Calculated properties

1. ScLiGe (space group P4/nmm): r2SCAN meta-GGA volume 17.9 Å³/atom
2. FeRe3 (space group Pm-3m): r2SCAN meta-GGA volume 13.9 Å³/atom
3. CaLaCoNbO6 (space group Pc): r2SCAN meta-GGA volume 12.3 Å³/atom
4. Nb2TaB6 (space group P6/mmm): r2SCAN meta-GGA volume 9.2 Å³/atom
5. Ti4ZnN3 (space group P63/mmc): r2SCAN meta-GGA volume 11.2 Å³/atom
6. TiVO3 (space group R-3): r2SCAN meta-GGA volume 10.3 Å³/atom
7. Al2InP3 (space group Cc): r2SCAN meta-GGA volume 22.1 Å³/atom
8. ScCuSeS (space group P3m1): r2SCAN meta-GGA volume 19.7 Å³/atom
9. Ru2Ta (space group Pnma): r2SCAN meta-GGA volume 15.0 Å³/atom
10. Be3Zr (space group Pmmn): r2SCAN meta-GGA volume 12.1 Å³/atom
11. Fe3Ti5 (space group Immm): r2SCAN meta-GGA volume 14.1 Å³/atom
12. AsPO4 (space group Pnma): HSE06+D3 volume 12.4 Å³/atom [observed: volume = 12.71 Å³/atom (diffraction)]
13. NbTi2Si (space group P42/n): r2SCAN meta-GGA volume 16.5 Å³/atom
14. Nb6Mg3O11 (space group P-3m1): HSE06 hybrid DFT volume 11.7 Å³/atom [observed: volume = 11.80 Å³/atom (diffraction)]
15. CuGe2P3 (space group Cc): r2SCAN meta-GGA volume 19.1 Å³/atom
16. V2NiO6 (space group P-1): r2SCAN+U volume 10.9 Å³/atom [observed: volume = 10.88 Å³/atom (diffraction)]